Calculated properties

At the SCAN0 level, Te substituting for S (site 1 of 4) in SbS2 (C2/m) (12.5% Te) shows a calculated widest gap near the Fermi level of 2.216 eV and a calculated gap between filled and empty levels of 2.216 eV.
According to DFT-r2SCAN, an yttrium-on-platinum substitution in platinum(II) sulfide (PtS) (#131) (1 in every 16 substituted) has a calculated widest gap near the Fermi level of 0.761 eV and a calculated gap between filled and empty levels of 0.000 eV. In experiments on undoped PtS (P42/mmc), the band gap is 1.4 eV (powder, diffuse reflectance).
According to DFT-r2SCAN, langasite-type Ba3Fe3Si2TaO14 (remark: not the ground state) has a calculated widest gap near the Fermi level of 1.897 eV and a calculated gap between filled and empty levels of 1.897 eV.
At the HISS level, the neutral oxygen self-interstitial in LiSb3O8 (#14) (simulation box of 48 atoms) shows a calculated widest gap near the Fermi level of 3.742 eV and a calculated gap between filled and empty levels of 3.742 eV.
At the r2SCANh level, ScGaAlN3 (Cmc21) shows a calculated widest gap near the Fermi level of 4.099 eV and a calculated gap between filled and empty levels of 4.099 eV.
At the DFT-r2SCAN level, Se substituting for P in AgPS4 (P-1) (1 in 6) shows a calculated widest gap near the Fermi level of 0.444 eV and a calculated gap between filled and empty levels of 0.000 eV.
According to SCAN+rVV10, tetragonal PbTiO3 (P4mm) has a calculated widest gap near the Fermi level of 2.154 eV and a calculated gap between filled and empty levels of 2.154 eV.
According to DFT (LDA), CdZnSeTe (Pmm2) has a calculated widest gap near the Fermi level of 0.483 eV and a calculated gap between filled and empty levels of 0.483 eV.
At the SG4 level, MgZn2S2Se (#44) shows a calculated widest gap near the Fermi level of 2.033 eV and a calculated gap between filled and empty levels of 2.033 eV.
At the DFT-HSE06 level, a thallium-on-indium substitution (site 1 of 2) in In2Ga3Al2P7 (#160) (25% Tl-doped) shows a calculated widest gap near the Fermi level of 1.518 eV and a calculated gap between filled and empty levels of 1.518 eV.
According to DFT-HSE06, a lutetium-on-platinum substitution in pyrite platinum pernitride (1 in every 8 substituted) has a calculated widest gap near the Fermi level of 0.981 eV and a calculated gap between filled and empty levels of 0.000 eV.
According to HSE06+D3(BJ), ordered InSbS1.5Te1.5 (#160) has a calculated widest gap near the Fermi level of 0.799 eV and a calculated gap between filled and empty levels of 0.799 eV.
According to DFT-HSE06, neutral tellurium on the selenium site in Ge6S3SeTe2 (#6) (simulation box of 48 atoms) has a calculated widest gap near the Fermi level of 0.710 eV and a calculated gap between filled and empty levels of 0.710 eV.
At the DFT-HSE06 level, a phosphorus-on-tellurium substitution in Sr2OTe (#129) (1 in every 8 substituted) shows a calculated widest gap near the Fermi level of 1.291 eV, a calculated gap between filled and empty levels of 1.163 eV and a net spin moment of the cell of 1 μB.
According to DFT-r2SCAN, a rhodium-on-zinc substitution in Ag2ZnSiO4 (#7) (1 in every 4 substituted) has a calculated widest gap near the Fermi level of 0.358 eV and a calculated gap between filled and empty levels of 0.358 eV.
At the mBJ level, an iridium-on-indium substitution in delafossite silver indium oxide (#166) (1 in every 7 substituted) shows a calculated widest gap near the Fermi level of 0.822 eV and a calculated gap between filled and empty levels of 0.498 eV. In the lab, undoped AgInO2 (R-3m) shows an optical gap of 1.9 eV (optical onset).
At the DFT-r2SCAN level, an iodine-on-chlorine substitution in AgBi2Se3Cl (#11) (1 in every 4 substituted) shows a calculated widest gap near the Fermi level of 0.819 eV and a calculated gap between filled and empty levels of 0.819 eV.
At the DFT-PBEsol level, a neutral Hg vacancy in HgZn4S5 (I-4) (40-atom cell) (remark: doubtful: the moment doesn't fit the electron count, so bands are partly filled on this k-mesh) shows a calculated widest gap near the Fermi level of 1.513 eV and a calculated gap between filled and empty levels of 0.000 eV.
According to BEEF-vdW, an aluminum-on-zinc substitution (site 2 of 2) in ordered Cd0.4Zn0.6S (#5) (1 in every 9 substituted) has a calculated widest gap near the Fermi level of 1.716 eV and a calculated gap between filled and empty levels of 0.000 eV.
According to DSH, Sc2BiSbTe6 (#1) has a calculated widest gap near the Fermi level of 1.146 eV and a calculated gap between filled and empty levels of 1.146 eV.
According to DFT-HSE06, a tin-on-gallium substitution (site 3 of 5) in ordered GaP0.8Sb0.2 (#8) (1 in every 15 substituted) has a calculated widest gap near the Fermi level of 1.362 eV and a calculated gap between filled and empty levels of 0.000 eV.
At the DFT-PBEsol level, a neutral cesium vacancy in ordered Cs0.5Rb0.5LaO2 (#187) (simulation box of 32 atoms) shows a calculated widest gap near the Fermi level of 3.296 eV and a calculated gap between filled and empty levels of 0.000 eV.
At the HISS level, SC16 GaAs (Pa-3) shows a calculated widest gap near the Fermi level of 0.344 eV and a calculated gap between filled and empty levels of 0.344 eV. Experiment gives GaAs (phase not stated) a band gap of 1.42 eV (298 K, direct, intrinsic).
According to DFT-PBEsol, a sheet of Sb2SSeTe has a calculated widest gap near the Fermi level of 0.417 eV and a calculated gap between filled and empty levels of 0.417 eV.
At the DFT-r2SCAN level, ordered Pb2SnS1.5Se1.5 (#1) shows a calculated widest gap near the Fermi level of 0.229 eV and a calculated gap between filled and empty levels of 0.229 eV.
At the DFT-HSE06 level, a phosphorus-on-sulfur substitution (next to 2 Hg and 2 Zn) in HgZn5S3Se3 (#6) (1 in every 6 substituted) shows a calculated widest gap near the Fermi level of 1.861 eV and a calculated gap between filled and empty levels of 0.000 eV.
According to DFT-HSE06, Ru substituting for Cu in CuPN2 (I-42d) (1 in 8) (remark: doubtful: the moment doesn't fit the electron count, so bands are partly filled on this k-mesh) has a calculated widest gap near the Fermi level of 0.670 eV, a calculated gap between filled and empty levels of 0.000 eV, a net spin moment of the cell of 1.5 μB and a largest spin moment on one atom of 1.107 μB.
At the DFT-HSE06 level, a sulfur-on-tellurium substitution (next to 3 Na, 1 Sr and 2 Th) in Na2SrThTe4 (#10) (1 in every 16 substituted) shows a calculated widest gap near the Fermi level of 1.946 eV and a calculated gap between filled and empty levels of 1.946 eV.
According to B3LYP, In5Al2PAs6 (#44) has a calculated widest gap near the Fermi level of 1.213 eV and a calculated gap between filled and empty levels of 1.213 eV.
According to optB86b-vdW, an aluminum-on-zinc substitution (site 1 of 2) in black zinc diphosphide (1 in every 8 substituted) has a calculated widest gap near the Fermi level of 0.688 eV and a calculated gap between filled and empty levels of 0.000 eV. In experiments on undoped ZnP2 (beta, monoclinic, P21/c), the band gap is 1.6 eV (exciton optical spectroscopy).
According to B3PW91, a bismuth-on-antimony substitution in Zr2Pt2GaSb (#43) (1 in every 4 substituted) has a calculated widest gap near the Fermi level of 1.802 eV and a calculated gap between filled and empty levels of 1.802 eV.
At the HSE06+D3(BJ) level, neutral tellurium on the copper site in Cu2TeBr6 (#148) (simulation box of 36 atoms) shows a calculated widest gap near the Fermi level of 1.413 eV and a calculated gap between filled and empty levels of 0.000 eV.